DFT results

When Pt3Co4Fe7 [P4/mmm] (constrained to the Fe7Co4Mn3 lattice) is calculated with DFT-PBE, the magnetic moment per atom is 2.0 μB/atom.
When Sn6Fe6Sc [P6/mmm] is calculated with DFT (LDA), the magnetic moment per atom is 0.9 μB/atom.
We ran DFT-PBEsol on MnMgO2 [P4/mmm] (constrained to the MgFeO2 lattice) and found that its magnetic moment per atom is 0.8 μB/atom.
When Fe3CoMnNi [P4mm] (on the lattice of Fe3CoPtNi) is calculated with DFT (LDA), the magnetic moment per atom is 1.7 μB/atom.
We ran revPBE on IrCo2Ni [R-3m] (remark: not the ground state) and found that its magnetic moment per atom is 1.2 μB/atom.
When barium ferroniobate [Fm-3m] is calculated with DFT-HSE06, the magnetic moment per atom is 0.5 μB/atom.
We ran vdW-DF-C09 on cubic perovskite strontium ferrate(IV) [Pm-3m] and found that its magnetic moment per atom is 0.7 μB/atom. Measurements on it find a saturation moment per atom of 0.7 μB (in a saturating field, 4 K, pulsed-field magnetization along [111]).
When ferric niobate [Cmmm] (magnetic moments reversed on every other (001) plane) is calculated with LAK, the magnetic moment per atom is 0.0 μB/atom.
When TiFeLaSrO6 [F-43m] ([111] axis strained uniaxially by -1.5%) is calculated with DFT-PBEsol, the magnetic moment per atom is 0.1 μB/atom.
We ran DFT (LDA) on Cu2Co2PtIr [P3m1] and found that its magnetic moment per atom is 0.6 μB/atom.
We ran DFT-PBEsol on Al3PdNiNd [P63/mmc] ((0001) in-plane biaxial strain of -1.5%, no out-of-plane cell relaxation) and found that its magnetic moment per atom is 0.6 μB/atom.
When GdCu5 [P6/mmm] (+2% uniaxial strain along [11-20]) is calculated with DFT-PBEsol, the magnetic moment per atom is 1.2 μB/atom.
When PrNi2Sb2 [I4/mmm] is calculated with DFT-PBE (remark: not the ground state; doubtful), the magnetic moment per atom is 0.5 μB/atom.
We ran DFT-PBEsol on an isolated sheet of Hf2VS6 and found that its magnetic moment per atom is 0.1 μB/atom.
We ran DFT-HSE06 on Zn2Mn6BN [P4/mmm] and found that its magnetic moment per atom is 2.1 μB/atom.
We ran DFT (LDA) on β-FeB [Pnma] (+2.4% biaxial strain in the (001) plane) and found that its magnetic moment per atom is 0.6 μB/atom. In experiments on unstrained FeB (beta-FeB type, Pnma), the saturation moment per atom is 0.55 μB (4 K, magnetometry).